Simulation summary

Ga<sub>4</sub>N<sub>3</sub>P (P3m1) by LDA → formation energy from the elements -0.51 eV atom⁻¹
TaMoCuAl₅ (#123), (001)-plane biaxial strain: -3% by optB88-vdW → electronic density of states near the Fermi level (within about 0.2 eV) 0.300 states/eV per atom
PtHfS<sub>4</sub> (P2/m) by GW (G0W0 from LDA) → theoretical band-gap energy 1.27 eV
WNbCN (Pm) by r²SCAN → electronic density of states near the Fermi level (within about 0.2 eV) 0.474 states/eV per atom
Sn<sub>4</sub>ZrS<sub>10</sub> (P-3m1), (0001) plane strained biaxially by -0.8% by PET-OMat-S+D3(BJ) (machine-learned potential) → average volume per atom 22.2 Å3/atom
AuW (Pm-3m) by PBEsol → electronic density of states near the Fermi level (within about 0.2 eV) 1.239 states/eV per atom, Fermi velocity averaged over the Fermi surface 3.744 10⁵ m/s
GeSc3SbSe7 (P3m1) by r²SCAN → theoretical minimum direct energy gap 1.158 eV
strontium digallide (P6/mmm), -4.5% [1-100] uniaxial strain, lateral dimensions fixed by PET-MAD-S 1.6 (machine-learned potential) → E<sub>strain</sub> 19.38 meV/atom, uniaxial stress (+ tensile, − compressive) -5.691 GPa
AlNO<sub>4</sub> (I-4) by GW (G0W0 from PBE) → theoretical minimum direct energy gap 9.643 eV
HfGe5N8 (I-4) by TASK → hole effective mass (harmonic mean over directions) 1.205 m_0
Ti<sub>3</sub>Zr<sub>2</sub>N<sub>5</sub> (C2/m), (001) plane strained biaxially by +1.5% by r²SCAN → electronic density of states near the Fermi level (within about 0.2 eV) 0.421 states/eV per atom
MnTi<sub>3</sub>Cs<sub>2</sub>O<sub>9</sub> (C2/m) by PBE+U → maximum local spin moment 3.090 μ_B
wurtzite indium(III) phosphide (P6<sub>3</sub>mc) by MACE-MPA-0+D3(BJ) (machine-learned potential) → elastic stiffness c44 25.90 GPa, Poisson's ratio (Voigt–Reuss–Hill average) 0.320, Vickers hardness H<sub>V</sub> from an empirical formula 4.221 GPa, polycrystalline longitudinal elastic wave velocity v<sub>l</sub> 4.752 km/s, transverse sound velocity v<sub>t</sub> of the polycrystalline aggregate 2.445 km/s, θ<sub>D</sub>^el 275.6 K; vs lab value: InP (F-43m): Poisson's ratio 0.292 (isotropic average of measured elastic constants), longitudinal speed of sound 5.16 km/s; InP (cubic, F-43m): Knoop hardness 535 kgf/mm² (298 K); InP (zincblende, F-43m): transverse speed of sound 3.1 km/s (300 K), Debye temperature 420 K (273 K, calorimetric)
Bi<sub>2</sub>NiAu (P-3m1), constrained to the PdNiBi<sub>2</sub> lattice by WC → electronic density of states near the Fermi level (within about 0.2 eV) 0.429 states/eV per atom, Fermi velocity averaged over the Fermi surface 6.822 10⁵ m/s
Pb<sub>6</sub>SSe<sub>2</sub>Te<sub>3</sub> (C2/m) by LDA (remark: doubtful: it includes the strain energy of another functional's geometry) → formation energy from the elements -0.42 eV atom⁻¹
SnGeO<sub>4</sub> (Pmn2<sub>1</sub>), (010) plane strained biaxially by +1% by PET-OMat-S (machine-learned potential) → average volume per atom 11.3 Å3/atom
Si5C3Ge2 (R3m), at 2.5 GPa by LAK → electronic density of states near the Fermi level (within about 0.2 eV) 0.186 states/eV per atom
TaSSe (P-6m2) by PBE (remark: doubtful: it includes the strain energy of another functional's geometry) → formation energy from the elements -0.91 eV atom⁻¹
tin carbide (R3m), (0001) plane strained biaxially by +1.5% by vdW-DF-cx (remark: doubtful: it includes the strain energy of another functional's geometry) → E<sub>strain</sub> 11.48 meV/atom
NbTaN (Cm), under uniaxial strain of +0.8% in the [100] direction by r²SCAN → electronic density of states near the Fermi level (within about 0.2 eV) 0.344 states/eV per atom, E<sub>strain</sub> 0.891 meV/atom, uniaxial stress (+ tensile, − compressive) 2.870 GPa
Mn<sub>2</sub>SeTe, 2D slab by HSEsol (remark: doubtful: this k-mesh is coarse for a metal) → E<sub>vac</sub> − E<sub>F</sub> 4.81 eV
Cd<sub>2</sub>Ti (P6<sub>3</sub>/mmc) by PBEsol → net spin moment 0.48 μ_B/atom
3C-elemental silver by vdW-DF-C09 → electronic density of states near the Fermi level (within about 0.2 eV) 0.258 states/eV per atom, Fermi velocity averaged over the Fermi surface 14.54 10⁵ m/s, isotropic shear modulus μ (Hill approximation) 33.21 GPa, VRH-averaged elastic modulus E 90.77 GPa, elastic stiffness c11 132.1 GPa, elastic stiffness c12 103.8 GPa; vs lab value: shear modulus 28 GPa (approximate), Young's modulus 75.8 GPa (298 K), C11 124 GPa (single crystal, 300 K), C12 93.4 GPa (fcc, 298 K)
ZnMgO<sub>2</sub> (P4/mmm) by HSE06@PBE → theoretical minimum direct energy gap 4.221 eV; vs lab value: ZnMgO2 (alloy, P63mc): band gap 4.5 eV (film)